DFT results

Ti7CN6 in R-3m
functional: DFT-PBE
lattice parameter along the a axis: 3.013 Å
c-axis lattice parameter: 51.68 Å
calculated density: 5.285 g/cm^3
mean distance to the closest neighbouring atom: 2.125 Å
d_min(N–first shell): 2.123 Å
distance from nitrogen to the furthest atom in its first coordination sphere: 2.158 Å

CdGePSb in R3m
functional: DFT-PBE
remark: doubtful: it includes the strain energy of another functional's geometry
heat of formation: 0.18 eV per atom

Janus SnSSe
functional: PBE+D3(BJ)
calculated density: 5.288 g/cm^3
mean distance to the closest neighbouring atom: 2.643 Å
lattice parameter along the a axis: 3.754 Å
c-axis lattice parameter: 5.910 Å
mean Sn-site bond distance (CN = 6): 2.657 Å

zinc-blende CdS
functional: DFT-PBEsol
Voigt–Reuss–Hill shear modulus: 17.54 GPa
polycrystalline Young's modulus (Hill): 48.03 GPa
stiffness matrix element C11: 74.09 GPa
stiffness matrix element C12: 54.82 GPa
stiffness matrix element C44: 26.18 GPa
experiment: CdS (P63mc): shear modulus = 15 GPa; CdS (hexagonal, P63mc): Young's modulus = 42 GPa (293 K, polycrystal average from single-crystal data)

rock-salt GaN
functional: vdW-DF-cx
calculated bandgap energy: 0.38 eV
experiment: GaN (hexagonal, P63mc): band gap = 3.4 eV

rhombohedral Zn2SnGeO6 in R3, #146
functional: HSE06@PBE
calculated bandgap energy: 3.37 eV

baddeleyite (ZrO2)
functional: HSE06@PBE
calculated bandgap energy: 5.54 eV
experiment: band gap = 5.5 eV

monoclinic SrLiFeO3 in P2/m, #10
functional: DFT-r2SCAN
magnetic moment per atom: 0.50 μB/atom

monoclinic Zr2TiSnTe8 in P2/m, #10
functional: DFT (LDA)
atomic volume: 28.9 Å³/atom

tetragonal Bi2InN3 in I4/mmm, #139
functional: DFT-PBE
remark: doubtful
mean density of states in a window of roughly ±0.2 eV centred on EF: 0.047 states/eV per atom

zinc-blende CdTe, +0.5% uniaxial strain along [111]
functional: PBE+D3(BJ)
atomic volume: 35.1 Å³/atom
experiment: unstrained CdTe (F-43m): volume = 34.01 Å³/atom (diffraction)

Zn2TiGeO6 in R3
functional: DFT-PBE
average electron effective mass: 1.48 mₑ